Within r²SCAN, the (110) facet of fluorite-type titanium dihydride (4.7 Å film) is found to have a N(E) within ~0.2 eV of E$_{F}$ of 0.516 states/eV per atom.
The (010) facet of monoclinic GaAlAsP (space group Cm) (5.9 Å film) was studied in GGA-PBEsol, where its valence band maximum below the vacuum level equals 5.37 eV.
Within PBE+D3(BJ), monoclinic zirconium trisulfide (space group P2$_{1}$/m) (remark: doubtful) is found to have a cell length c of 8.891 angstrom. In experiments on ZrS3 (P21/m), a = 5.12, b = 3.62, c = 8.98 Å (powder X-ray diffraction, on the paper's own axes).
Within HSE, the (11$\bar{2}$0) facet of trigonal In$_{3}$NP$_{2}$ (space group P3m1) (3.9 Å film) is found to have a calculated minimum direct energy gap of 2.583 eV.
Within revPBE, neutral V$_\text{Ge}$ in rhombohedral SnGe (space group R$\bar{3}$m) (28-atom cell, Sn-rich) (remark: doubtful: it includes the strain energy of another functional's geometry) is found to have an E$_{form}$ of 1.42 eV.
Sn$_\text{Cr}$ in cubic chromium dihydride (space group Fm$\bar{3}$m) (1 in 8) was studied in AM05 (remark: not the ground state), where its N(E) within ~0.4 eV of E$_{F}$ equals 0.423 states/eV per atom, its spin polarization around the Fermi energy equals 36.04 %, its total magnetization of the cell equals 19.36 μB and its maximum local spin moment equals 2.574 μB.
Within GGA-PBE, P$_\text{Se}$ in trigonal HfSn$_{2}$S$_{5}$Se (space group P3m1) (1 in 4) (remark: doubtful: it includes the strain energy of another functional's geometry) is found to have an energy of substitution of 1.70 eV.
Within SevenNet-l3i5 (machine-learned potential), In5Al2GaP3Sb5 (space group Pm) is found to have an isotropic aggregate V$_{P}$ of 3.879 km/s, a transverse sound velocity v$_{t}$ of the polycrystalline aggregate of 2.030 km/s and a Θ$_{D}$ (elastic) of 217.3 K.
Within GGA-PBEsol, As$_\text{Si}$ (site 2 of 5) in orthorhombic GeSi$_{5}$ (space group Pmma) (1 in 40) is found to have an energy of substitution of 0.38 eV.
Within GGA-PBE, Cu$_\text{Co}$ (next to 6 Co, 1 Ge and 6 Si) in rhombohedral Co$_{4}$GeSi$_{3}$ (space group R3) (1 in 16) is found to have a length of lattice vector a of 6.347 angstrom, a cell length c of 7.862 angstrom, an average distance from the impurity site to the 13 nearest atoms of 2.601 angstrom and an atomic volume change ΔΩ/Ω$_{0}$ of 0.928 %.
Within r2SCAN+rVV10, Pb$_\text{Al}$ in wurtzite aluminum nitride (space group P6$_{3}$mc) (under -1.5% of biaxial strain in the (0001) plane, 1 in 18) (remark: doubtful: it includes the strain energy of another functional's geometry) is found to have an energy of substitution of 7.39 eV.
Within r²SCAN, monoclinic MgZn$_{3}$S$_{3}$Se (space group Pm) is found to have an electron effective mass of 0.20 m_e.